With DFT (r2SCAN), we obtain for CaY2ScCo (P4/mmm) a largest spin moment within a sphere of 0.59 μB.

With DFT (r2SCAN), we obtain for La2Fe2Ga2C (C2/m) a largest spin moment within a sphere of 2.15 μB.

With DFT (r2SCAN), we obtain for Zr2CoPdZn (P21/m) a largest spin moment within a sphere of 0.43 μB.

With r2SCAN+U+rVV10, we obtain for LiNiCl4 (P-1) a largest spin moment within a sphere of 1.19 μB.

With DFT (r2SCAN), we obtain for GaCrS3 (C2/c) a largest spin moment within a sphere of 2.74 μB.

With DFT (r2SCAN), we obtain for VRhPd2 (Pmmn) a largest spin moment within a sphere of 0.84 μB.

Calculations on Na3Cm2(BO3)3 (Amm2) with DFT (r2SCAN) yield a largest spin moment within a sphere of 6.45 μB, a mean spin splitting in the top 1 eV of filled states of 0.030 eV, a mean spin splitting in the bottom 1 eV of empty states of 0.008 eV and a best other order less best altermagnet of -0.1 meV per magnetic atom.

With DFT (r2SCAN), we obtain for Na3Sc3RhO8 (R-3m) a largest spin moment within a sphere of 0.58 μB.

Calculations on FeInVF6 (C2) with r2SCAN+U yield a largest spin moment within a sphere of 3.46 μB.

Calculations on HfVAl2 (P4/mmm) with DFT (r2SCAN) yield a largest spin moment within a sphere of 1.48 μB.

With r2SCAN+U, we obtain for Bi2MnF8 (C2/m) a largest spin moment within a sphere of 4.35 μB.

Calculations on ScNb3Mn8 (Cm) with DFT (r2SCAN) yield a largest spin moment within a sphere of 3.15 μB.

Calculations on MnSn3Br8 (R-3m) with r2SCAN+U+rVV10 yield a largest spin moment within a sphere of 4.58 μB.

Experimentally, Fe2O3 (R-3c) has an ordered moment of 4.6 μB (for Fe). With r2SCAN+U, we obtain for α-Fe2O3 (R-3c) a largest spin moment within a sphere of 3.89 μB, a mean spin splitting in the top 1 eV of filled states of 0.070 eV, a mean spin splitting in the bottom 1 eV of empty states of 0.018 eV and a best other order less best altermagnet of 70 meV per magnetic atom.

In experiments on Cu2OCl2 (Fddd), the ordered moment is 0.64 μB (for Cu, powder neutron diffraction). With r2SCAN+U, we obtain for melanothallite (Cu2OCl2) a largest spin moment within a sphere of 0.62 μB and a best other order less best altermagnet of -3.1 meV per magnetic atom.

With DFT (r2SCAN), we obtain for LaRuO4F (C2/m) a largest spin moment within a sphere of 0.76 μB.

Calculations on Bi3CuO6 (P21) with r2SCAN+U yield a largest spin moment within a sphere of 0.58 μB and a best other order less best altermagnet of -0.1 meV per magnetic atom.

With DFT (r2SCAN), we obtain for Zr4FeZn3 (P4/mmm) a largest spin moment within a sphere of 1.81 μB.

With DFT (r2SCAN), we obtain for Zr5Mn4Pt (P4/mmm) a largest spin moment within a sphere of 3.60 μB.

With DFT (r2SCAN), we obtain for UReB4 (Cmmm) a largest spin moment within a sphere of 1.32 μB.

Calculations on MgFeSnO4 (Imma) with r2SCAN+U yield a largest spin moment within a sphere of 3.48 μB and a best other order less best altermagnet of -3.0 meV per magnetic atom.

With DFT (r2SCAN), we obtain for MgMnIr2 (P4/mmm) a largest spin moment within a sphere of 3.57 μB.

With r2SCAN+U, we obtain for RaNi3V2O8(OH)2 (R-3m) a largest spin moment within a sphere of 1.67 μB.

Calculations on Y2CoNi (P21/m) with DFT (r2SCAN) yield a largest spin moment within a sphere of 1.35 μB.